Simulation summary

PET-MAD-S 1.6 (machine-learned potential) run on Ti4AlN3 (P63/mmc), +1% biaxial strain in the (0001) plane (remark: without LO-TO splitting) finished: highest-frequency Γ mode without LO–TO splitting = 584 cm⁻¹; vs experiment: unstrained Ti4AlN3 (P63/mmc): highest zone-centre phonon 596 cm⁻¹ (highest Raman-active mode, E1g, Raman spectroscopy)
SevenNet-l3i5 (machine-learned potential) run on beta-silver telluride (No. 14), under biaxial strain of -0.75% in the (001) plane finished: V/N = 23.4 Å³/atom; vs experiment: unstrained Ag2Te (P21/c): volume 22.61 Å³/atom (diffraction)
DFT (LDA) run on silicon carbide (No. 194) (remark: without LO-TO splitting) finished: highest-frequency Γ mode without LO–TO splitting = 1024 cm⁻¹; vs experiment: SiC (3-layer polytype, F-43m): highest zone-centre phonon 795 cm⁻¹ (Raman)
DFT-PBEsol run on titanium trialuminide (No. 25) finished: V/N = 15.9 Å³/atom
DFT-PBEsol run on Ga2TaScAs2 (No. 22), under biaxial strain of +1.5% in the (100) plane finished: lattice constant a = 5.040 angstrom, lattice parameter b = 8.885 angstrom, length of lattice vector c = 9.100 angstrom, crystallographic density D_x = 8.398 g/cc, ⟨d_NN⟩ = 2.694 angstrom, distance from tantalum to the closest atom in its first coordination shell = 2.725 angstrom
MACE-MPA-0 (machine-learned potential) run on SrAl2TiO6 (R32) (remark: without LO-TO splitting) finished: highest-frequency Γ mode without LO–TO splitting = 797 cm⁻¹
r2SCAN+rVV10 run on Ag3Co3Fe2 (No. 99) finished: theoretical band-gap energy = 0.00 eV
vdW-DF2 run on AlInScN3 (No. 12) (remark: doubtful) finished: harmonic average of the effective mass of holes over crystal directions = 0.575 m₀